Calculated properties

Within PBEsol, trigonal K3NaCr2O8 (space group P-3m1) (+2% biaxial strain parallel to (10-10)) is found to have a volume of 16.1 A^3/atom. Experiment gives unstrained K3NaCr2O8 (P-3m1) a volume of 15.96 Å³/atom (diffraction).